Computed values

| Compound | Space group | Case | Method | Remark | Result | experiment |
|---|---|---|---|---|---|---|
| B2 nickel monosilicide | - | - | r²SCAN | - | bulk modulus B_0 201 GPa | NiSi (Pnma): bulk modulus 165 GPa (powder, 300 K, synchrotron X-ray diffraction in a diamond anvil cell) |
| TiVO3 | R-3 | neutral O vacancy, O-rich | r²SCAN | - | formation enthalpy 6.17 eV | - |
| Sn7GeO16 | Immm, no. 71 | Ga-on-Ge substitution | the study of a defect (r²SCAN, against HSE06's band edges, with one trapped carrier's self-interaction removed) | - | E_form (mid-gap Fermi level, growth conditions favoring the defect) 1.13 eV | - |
| Y2Hf2N3 | C2/m | - | r²SCAN+rVV10 | - | magnetic moment 0.00 μB/atom | - |
| TaW3B4 | Pmm2, no. 25 | (110) slab | PBEsol | - | E_surf 2.91 J m-2 | - |
| Cu4Ag | I4/m, no. 87 | (100) slab | r²SCAN | - | E_surf 1.46 J m-2 | - |
| Sc8C3OS4 | R-3m, no. 166 | - | r²SCAN+rVV10 | - | density 3.78 g/cm³; energy above the lowest-energy combination of other phases 18 meV per atom; E_coh per atom 6.39 eV/atom; DOS at E_F 0.23 per eV per atom | - |
| Ba3FeRu2O9 | P63/mmc | - | r²SCAN | - | volume 13.4 Å³ per atom | - |
| zirconium tungstate | P213, no. 198 | - | r²SCAN | - | density 4.99 g/cm³; energy above the lowest-energy combination of other phases 47 meV per atom; E_coh per atom 6.69 eV/atom | density 5210 kg/m³ (cubic) |
| SnSb2Te4 | R-3m, no. 166 | - | r²SCAN+rVV10 | - | density 6.37 g/cm³; energy above the lowest-energy combination of other phases 1 meV per atom; E_coh per atom 2.90 eV/atom | density 6.493 g/cm³ (trigonal, calculated from lattice parameters) |
| CaAu3Sn2 | C2/m, no. 12 | - | r²SCAN | - | volume 22.1 Å³ per atom | - |
| NbNiB3 | Cmcm | (170) surface, no spin | PBEsol | - | workfunction 4.78 eV | - |
| DyHg3 | P63/mmc, no. 194 | (10-10) slab | r²SCAN | - | workfunction 4.08 eV | - |
| Y6RuO12 | R-3, no. 148 | - | r²SCAN | the magnetic order is undecided | magnetic moment 0.11 μB/atom | - |
| CaGe2O5 | P-1, no. 2 | - | r²SCAN | - | r2SCAN electronic dielectric constant 3.54 | - |
| Y4C7 | P21/c, no. 14 | - | r²SCAN | - | bulk modulus B_0 118 GPa | - |